Computed values

| crystal | space group | experiment | method | volume [Å3/atom] |
|---|---|---|---|---|
| BiAsS3 | Pnma | - | r2SCAN+rVV10 | 24.8 |
| Pb2HgO2(SO4) | P-1 | - | r2SCAN+rVV10 | 16.0 |
| Zr5Cu4Zn | P4/mmm | - | r²SCAN | 17.5 |
| Na3BiPu2S6 | C2/m | - | r²SCAN | 23.9 |
| Y2CrTcSi2C | Cm | - | r²SCAN | 16.7 |
| Rb3MoF6 | P21/c | - | r2SCAN+U | 19.6 |
| C26H10F2N4S2 | P-1 | volume = 11.63 Å³/atom (298 K, diffraction) | r2SCAN+rVV10 | 10.9 |
| La2Pd6SnB | R-3m | - | r²SCAN | 19.5 |
| SiO2 | I-42d | SiO2 (P3221): volume = 12.58 Å³/atom (298 K, diffraction) | r²SCAN | 14.9 |
| C3H5N9 | P-1 | volume = 9.92 Å³/atom (150 K, diffraction) | r2SCAN+rVV10 | 9.4 |
| La6Mg23Si | Fm-3m | - | r²SCAN | 26.3 |
| Y2Pt2Si | C2/c | - | r²SCAN | 20.0 |
| V(CO3)2 | P21/c | - | r2SCAN+U | 10.9 |
| CaGa2VO6 | C2/c | - | r2SCAN+U | 13.0 |
| ZnMnGe2O6 | P21/c | - | r2SCAN+U | 12.2 |
| YTh2P3 | Immm | - | r²SCAN | 24.6 |
| ZrTi2GaC | P4/mmm | - | r²SCAN | 15.7 |
| BaAuScTe2Se | Cmcm | - | r2SCAN+rVV10 | 28.1 |
| Rb2SrThO4 | P2/m | - | r²SCAN | 19.5 |
| Al2BiSb | I-42d | - | r2SCAN+rVV10 | 30.5 |
| YFe3Si2 | P63/mmc | - | r²SCAN | 15.0 |
| Sr2NpO4 | Pbam | - | r2SCAN+U | 16.4 |
| SrLa2YS4 | P2/m | - | r²SCAN | 24.7 |
| HoPaS4 | P2/m | - | r2SCAN+rVV10 | 26.5 |
| Cs3Mn2Br2Cl5 | I4/mmm | - | r2SCAN+U+rVV10 | 30.3 |
| La2IrSn3 | Cm | - | r²SCAN | 26.5 |
| Na2OsO5(O2) | P21 | - | r²SCAN | 16.5 |
| Ca2ScPt7As3 | I-4m2 | - | r²SCAN | 18.3 |
| YZnF6 | Fm-3m | - | r²SCAN | 17.0 |
| PaPuO4 | R-3m | - | r2SCAN+U | 13.7 |
| C10H16MgO14 | P2/m | volume = 9.13 Å³/atom (150 K, diffraction) | r2SCAN+rVV10 | 8.8 |
| Na4P2Se6 | C2/m | - | r2SCAN+rVV10 | 25.4 |